Computed values

## magnetite (Fe3O4)
r2SCAN results
net magnetization: 0.57 Bohr magnetons per atom
experiment: saturation moment per atom 0.586 μB (approximate)

## Pb4 Se5 Sn1 [I4/mmm], (001) plane strained biaxially by -1%
PBE results
elastic strain energy: 2.488 meV atom⁻¹
mean in-plane normal stress in the tension-positive convention: -1.351 GPa

## B1 In2 Sb3 [P-3m1]
r2SCAN+SOC results
volume: 24.6 Å³/atom

## ordered Mg0.5Zn0.5O [R-3m], uniaxial strain ∥ [11-20]: +1.5%
PBEsol results
calculated minimum direct energy gap: 2.121 eV
experiment: Mg0.5Zn0.5O (alloy, P63mc): band gap 4.5 eV (film)

## As4 O4 Se1 Te1 [C2/m]
MACE-MPA-0 (machine-learned potential) results
ΔEf: -0.64 eV atom⁻¹

## 4H-SiC [P6_3mc], (0001) plane strained biaxially by +1.2%
LDA results
calculated minimum direct energy gap: 3.302 eV
experiment: unstrained SiC (cubic, F-43m): smallest direct gap 6.0 eV (300 K)

## Ba2 C1 Si3 [R32]
PBE results
volume: 26.1 Å³/atom

## Fe [I4/mmm], +2.4% [001] uniaxial strain, lateral dimensions fixed
PBE results
net magnetization: 0.00 Bohr magnetons per atom
experiment: Fe (bct, I4/mmm): saturation moment per atom 2.2 μB (40 K, 0.8 nm film on MgO(001), Au capped, polarised neutron reflection)

## C1 N3 Ti4 [Cmmm], (100) plane strained biaxially by +0.5%
PBEsol results
volume: 9.5 Å³/atom

## Fe3 Ge4 Mo1 [R3]
RPBE results
remark: doubtful: it includes the strain energy of another functional's geometry
ΔEf: 0.03 eV atom⁻¹

## GeGaSbS4 [R3m]
LDA results
volume: 19.7 Å³/atom

## stishovite (SiO2) [P4_2/mnm]
PBE results
G_VRH: 203.6 GPa
Hill-averaged Young's modulus: 488.5 GPa
C11: 394.9 GPa
C13: 175.4 GPa
C33: 693.7 GPa
experiment: shear modulus 220 GPa (ultrasonic sound velocities), Young's modulus 536.2 GPa (single crystal, Hill average of measured single-crystal constants), C11 453 GPa (stishovite (rutile structure), 298 K), C13 203 GPa (stishovite (rutile structure), 298 K), C33 776 GPa (stishovite (rutile structure), 298 K)